First-principles data

compound & space group & case & experiment & theory & result \\
\hline
B1 PbSe & - & external pressure of 4 GPa & PbSe (Fm-3m) at ambient pressure: Poisson's ratio = 0.27 (polycrystal, PECS sintered), transverse speed of sound = 1750 m/s (300 K, ultrasonic pulse-echo); PbSe (NaCl type, Fm-3m) at ambient pressure: longitudinal speed of sound = 3220 m/s; PbSe (cubic, Fm-3m) at ambient pressure: Debye temperature = 138 K (single crystal) & DFT-PBE & Poisson's ratio (Hill average) 0.288; longitudinal speed of sound in a polycrystal 3.528 km/s; transverse speed of sound in a polycrystal 1.924 km/s; elastic Debye temperature 210.7 K \\
Ba & Im-3m & - & Poisson's ratio = 0.28 (bcc, polycrystal, derived from measured elastic moduli) & DFT-PBEsol & Poisson's ratio (Hill average) 0.221 \\
rock-salt ScAs & Fm-3m & - & - & DFT-PBEsol & Poisson's ratio (Hill average) 0.242; longitudinal speed of sound in a polycrystal 5.830 km/s; transverse speed of sound in a polycrystal 3.401 km/s; elastic Debye temperature 414.6 K \\
B1 NaH & - & external pressure of 3 GPa & - & DFT-PBEsol & Poisson's ratio (Hill average) 0.209; longitudinal speed of sound in a polycrystal 6.555 km/s; transverse speed of sound in a polycrystal 3.975 km/s; elastic Debye temperature 564.8 K \\
zinc-blende GaP & F-43m & +1.6% biaxial strain in the (001) plane & unstrained GaP (F-43m): Poisson's ratio = 0.31 (single crystal), longitudinal speed of sound = 6.32 km/s (298 K), transverse speed of sound = 3.75 km/s; unstrained GaP (zincblende, F-43m): Debye temperature = 445 K & DFT-PBEsol & Poisson's ratio (Hill average) 0.229; longitudinal speed of sound in a polycrystal 6.019 km/s; transverse speed of sound in a polycrystal 3.569 km/s; elastic Debye temperature 430.4 K \\
YP & No. 225 & - & - & DFT-PBEsol & Poisson's ratio (Hill average) 0.221; longitudinal speed of sound in a polycrystal 6.215 km/s; transverse speed of sound in a polycrystal 3.719 km/s; elastic Debye temperature 437.4 K \\
NaCl-type ScS & - & - & - & DFT (LDA) & Poisson's ratio (Hill average) 0.277; longitudinal speed of sound in a polycrystal 7.259 km/s; transverse speed of sound in a polycrystal 4.034 km/s; elastic Debye temperature 524.8 K \\
Li$_{3}$Sb & No. 225 & external pressure of 3 GPa & - & DFT-PBEsol & Poisson's ratio (Hill average) 0.198; longitudinal speed of sound in a polycrystal 4.920 km/s; transverse speed of sound in a polycrystal 3.021 km/s; elastic Debye temperature 395.5 K \\
rock-salt SnSb & Fm-3m & - & SnSb (rhombohedral, incommensurately modulated superlattice, R-3m): Debye temperature = 208 K (calorimetric, specific heat) & PET-OMAD-S (machine-learned potential) & Poisson's ratio (Hill average) 0.287; longitudinal speed of sound in a polycrystal 3.579 km/s; transverse speed of sound in a polycrystal 1.956 km/s; elastic Debye temperature 213.5 K \\
diamond-cubic Ge & Fd-3m & at 3 GPa & Ge (Fd-3m) at ambient pressure: longitudinal speed of sound = 5.4 km/s (low frequency), transverse speed of sound = 3.18 km/s (298 K, quasi-isotropic); Ge (diamond cubic, Fd-3m) at ambient pressure: Poisson's ratio = 0.278 (125 to 375 K), Debye temperature = 378 K (calorimetric, from low-temperature heat capacity) & DFT-PBEsol & Poisson's ratio (Hill average) 0.241; longitudinal speed of sound in a polycrystal 5.216 km/s; transverse speed of sound in a polycrystal 3.047 km/s; elastic Debye temperature 359.5 K \\
Ti$_{3}$Pt & No. 223 & - & - & DFT-PBEsol & Poisson's ratio (Hill average) 0.337; longitudinal speed of sound in a polycrystal 5.303 km/s; transverse speed of sound in a polycrystal 2.628 km/s; elastic Debye temperature 352.9 K \\
B1 CaTe & - & - & - & DFT-PBEsol & Poisson's ratio (Hill average) 0.241; longitudinal speed of sound in a polycrystal 4.085 km/s; transverse speed of sound in a polycrystal 2.385 km/s; elastic Debye temperature 250.1 K \\
zinc-blende AlP & - & - & microindentation hardness = 5.5 GPa, Debye temperature = 687 K (300 K) & DFT-PBEsol & Poisson's ratio (Hill average) 0.275; Vickers hardness (empirical estimate) 6.949 GPa; longitudinal speed of sound in a polycrystal 7.931 km/s; transverse speed of sound in a polycrystal 4.422 km/s; elastic Debye temperature 536.1 K \\
alpha′-Ag3In & Pm-3m & - & - & WC & Poisson's ratio (Hill average) 0.382; longitudinal speed of sound in a polycrystal 3.649 km/s; transverse speed of sound in a polycrystal 1.595 km/s; elastic Debye temperature 203.9 K \\
CsCl-type MgRh & Pm-3m & - & - & DFT-PBEsol & Poisson's ratio (Hill average) 0.284; longitudinal speed of sound in a polycrystal 5.483 km/s; transverse speed of sound in a polycrystal 3.013 km/s; elastic Debye temperature 408.6 K \\
alpha-CsCl & No. 221 & - & Poisson's ratio = 0.265 (CsCl type, 286 K, Hill average from single-crystal constants, ultrasonic pulse), longitudinal speed of sound = 2.82 km/s (CsCl type, 286 K, Hill average from single-crystal constants, ultrasonic pulse), transverse speed of sound = 1.586 km/s (CsCl type, 298 K, Hill average from single-crystal constants, ultrasonic pulse), Debye temperature = 159 K (CsCl structure, 298 K, from elastic constants) & DFT-PBE & Poisson's ratio (Hill average) 0.280; longitudinal speed of sound in a polycrystal 2.546 km/s; transverse speed of sound in a polycrystal 1.408 km/s; elastic Debye temperature 140.1 K \\
PdRuGe & No. 216 & - & - & DFT-PBEsol & Poisson's ratio (Hill average) 0.372; longitudinal speed of sound in a polycrystal 5.175 km/s; transverse speed of sound in a polycrystal 2.336 km/s; elastic Debye temperature 313.8 K \\
CaNiCl3 & Pm-3m & - & - & DFT-PBEsol & Poisson's ratio (Hill average) 0.385; longitudinal speed of sound in a polycrystal 4.810 km/s; transverse speed of sound in a polycrystal 2.080 km/s; elastic Debye temperature 259.7 K \\
perovskite KZnF$_{3}$ & - & external pressure of 3 GPa & KZnF3 (cubic perovskite, Pm-3m) at ambient pressure: longitudinal speed of sound = 5.733 km/s (295 K, isotropic Hill average of measured single-crystal elastic constants, ultrasonic pulse); KZnF3 (perovskite, Pm-3m) at ambient pressure: Poisson's ratio = 0.289 (295 K, Hill average of measured single-crystal constants, ultrasonic pulse), transverse speed of sound = 3.121 km/s (295 K, Hill average of measured single-crystal constants, ultrasonic pulse), Debye temperature = 437.3 K (295 K, from elastic constants, Hill average of measured single-crystal constants, ultrasonic pulse) & DFT-PBEsol & Poisson's ratio (Hill average) 0.314; longitudinal speed of sound in a polycrystal 5.971 km/s; transverse speed of sound in a polycrystal 3.110 km/s; elastic Debye temperature 441.6 K \\
CaCl$_{2}$ & No. 225 & - & - & DFT (LDA) & Poisson's ratio (Hill average) 0.346; longitudinal speed of sound in a polycrystal 5.253 km/s; transverse speed of sound in a polycrystal 2.550 km/s; elastic Debye temperature 299.2 K \\
antifluorite Li$_{2}$Se & - & uniaxially strained by -1.6% along [001] & - & DFT-PBEsol & Poisson's ratio (Hill average) 0.201; longitudinal speed of sound in a polycrystal 4.959 km/s; transverse speed of sound in a polycrystal 3.034 km/s; elastic Debye temperature 385.2 K \\
rock-salt SrS & - & - & - & DFT-PBEsol & Poisson's ratio (Hill average) 0.233; longitudinal speed of sound in a polycrystal 5.168 km/s; transverse speed of sound in a polycrystal 3.050 km/s; elastic Debye temperature 336.6 K \\
rock-salt LiBr & No. 225 & - & Poisson's ratio = 0.259 (rock salt, 300 K, Hill average of single-crystal elastic constants, ultrasonic pulse), longitudinal speed of sound = 3.62 km/s (at 298 K), transverse speed of sound = 2.083 km/s (rock salt, 295 K, Hill average of single-crystal elastic constants, ultrasonic pulse), Debye temperature = 250.6 K (rock salt, 295 K, from elastic constants, Hill average of room-temperature elastic constants) & PET-OMAD-S (machine-learned potential) & Poisson's ratio (Hill average) 0.237; longitudinal speed of sound in a polycrystal 3.894 km/s; transverse speed of sound in a polycrystal 2.287 km/s; elastic Debye temperature 279.0 K \\
CsBr & No. 221 & using the CsCl cell parameters & unstrained CsBr (CsCl structure, Pm-3m): Debye temperature = 123 K (298 K, from Debye-Waller factors, X-ray/neutron diffraction or Mossbauer); unstrained CsBr (CsCl type, Pm-3m): Poisson's ratio = 0.263 (single crystal, 286 K, Hill average of single-crystal constants, ultrasonic pulse), longitudinal speed of sound = 2.491 km/s (single crystal, 286 K, Hill average of single-crystal constants, ultrasonic pulse), transverse speed of sound = 1.413 km/s (single crystal, 286 K, Hill average of single-crystal constants, ultrasonic pulse) & AM05 & Poisson's ratio (Hill average) 0.266; longitudinal speed of sound in a polycrystal 3.002 km/s; transverse speed of sound in a polycrystal 1.696 km/s; elastic Debye temperature 171.4 K \\
B1 RbCl & - & - & Poisson's ratio = 0.268 (298.15 K), longitudinal speed of sound = 3.077 km/s (isotropic speed), transverse speed of sound = 1.657 km/s (NaCl structure, polycrystal, derived from elastic constants and density, VRH average), Debye temperature = 169 K (from elastic constants at 4.2 K) & DFT-PBE & Poisson's ratio (Hill average) 0.272; longitudinal speed of sound in a polycrystal 3.034 km/s; transverse speed of sound in a polycrystal 1.698 km/s; elastic Debye temperature 168.0 K \\
rock-salt NaCl & Fm-3m & at 4 GPa & NaCl (Fm-3m) at ambient pressure: Poisson's ratio = 0.25 (298 K), Debye temperature = 281 K (298 K, calorimetric, room temperature fit); NaCl (halite, Fm-3m) at ambient pressure: longitudinal speed of sound = 4.549 km/s, transverse speed of sound = 2.65 km/s & DFT-PBEsol & Poisson's ratio (Hill average) 0.300; longitudinal speed of sound in a polycrystal 5.358 km/s; transverse speed of sound in a polycrystal 2.866 km/s; elastic Debye temperature 354.0 K \\
rock-salt BaO & Fm-3m & - & Poisson's ratio = 0.287 (rock salt, 296 K, adiabatic, Hill average of single-crystal constants, ultrasonic pulse), longitudinal speed of sound = 4.528 km/s (rock salt, 296 K, adiabatic, Hill average of single-crystal constants, ultrasonic pulse), transverse speed of sound = 2.473 km/s (rock salt, 280 K, adiabatic, Hill average of single-crystal constants, ultrasonic pulse), Debye temperature = 320 K & DFT-PBEsol & Poisson's ratio (Hill average) 0.292; longitudinal speed of sound in a polycrystal 4.565 km/s; transverse speed of sound in a polycrystal 2.473 km/s; elastic Debye temperature 299.3 K \\
c-BP & - & sheared by +2.25% between the [110] and [001] axes & unstrained BP (F-43m): Poisson's ratio = 0.19, Debye temperature = 985 K & DFT-PBEsol & Poisson's ratio (Hill average) 0.135; longitudinal speed of sound in a polycrystal 11.35 km/s; transverse speed of sound in a polycrystal 7.370 km/s; elastic Debye temperature 1065 K \\
zinc-blende GaAs & No. 216 & external pressure of 2 GPa & GaAs (F-43m) at ambient pressure: Poisson's ratio = 0.24, longitudinal speed of sound = 5.15 km/s (acoustic velocity for backward Brillouin scattering), transverse speed of sound = 3.35 km/s (300 K), Debye temperature = 345 K & DFT-PBEsol & Poisson's ratio (Hill average) 0.263; longitudinal speed of sound in a polycrystal 5.033 km/s; transverse speed of sound in a polycrystal 2.853 km/s; elastic Debye temperature 336.7 K \\
body-centered cubic W & - & - & Poisson's ratio = 0.28 (bcc), longitudinal speed of sound = 5.22 km/s (polycrystal, 295 K), transverse speed of sound = 2887 m/s, or 2.887 km/s (293 K, annealed), Debye temperature = 310 K (approximate value) & DFT-PBEsol & Poisson's ratio (Hill average) 0.307; longitudinal speed of sound in a polycrystal 5.181 km/s; transverse speed of sound in a polycrystal 2.736 km/s; elastic Debye temperature 363.9 K \\
La$_{3}$YN & No. 221 & - & - & DFT-r2SCAN & Poisson's ratio (Hill average) 0.271; longitudinal speed of sound in a polycrystal 3.892 km/s; transverse speed of sound in a polycrystal 2.181 km/s; elastic Debye temperature 235.8 K \\
LiH & No. 225 & external pressure of 20 GPa & LiH (Fm-3m) at ambient pressure: Poisson's ratio = 0.089 (powder, ultrasonic pulse-echo), longitudinal speed of sound = 10.15 km/s (polycrystal, 298 K, 7Li isotope, Voigt average of single-crystal constants, ultrasound), transverse speed of sound = 6.75 km/s (polycrystal, 298 K, 7Li isotope, ultrasound), Debye temperature = 953 K (0 to 300 K, calorimetric, 7LiH, average over temperature range) & DFT-PBEsol & Poisson's ratio (Hill average) 0.169; longitudinal speed of sound in a polycrystal 13.49 km/s; transverse speed of sound in a polycrystal 8.513 km/s; elastic Debye temperature 1558 K \\